GGA-PBE run on ilmenite-type ZnSnO3 in R-3 finished: calculated direct gap Eg,dir = 1.218 eV [experimental value: optical gap = 3.7 eV (at an unstated temperature, by optical absorption)]